Computed values

BTON [Ima2, no. 46] / r²SCAN / volume 14.0 Å³/atom
barium silver copper telluride BaAg2CuTe3 [C2/m, no. 12] / PBEsol / volume 25.9 Å³/atom
zinc tin diarsenide [P-4m2, no. 115] / r²SCAN / volume 25.2 Å³/atom; vs experiment: ZnSnAs2 (I-42d): volume 25.04 Å³/atom (diffraction)
Pd2MnSn [Fm-3m] / r²SCAN / volume 16.3 Å³/atom; vs experiment: volume 16.25 Å³/atom (diffraction)
Mn2FeNi [P4/mmm] / r²SCAN / volume 12.1 Å³/atom
NbWB4 [P6/mmm] / r²SCAN / volume 9.0 Å³/atom
YTh7C [R3m] / r²SCAN / volume 29.8 Å³/atom
rubidium tribromide [C2/m, no. 12] / r2SCAN+rVV10 / volume 35.8 Å³/atom
Cs2S2 [Pbam] / r2SCAN+rVV10 / volume 33.7 Å³/atom; vs experiment: Cs2S2 (Immm): volume 43.97 Å³/atom (diffraction)
beryllium platinum selenide Be2PtSe3 [P-3m1, no. 164] / r²SCAN / volume 18.8 Å³/atom
copper gallium iodide CuGaI4 [I-4, no. 82] / r2SCAN+rVV10 / volume 35.2 Å³/atom; vs experiment: volume 35.91 Å³/atom (diffraction)
Hf2Ge2Te5Se [P3m1, no. 156] / r2SCAN+rVV10 / volume 29.1 Å³/atom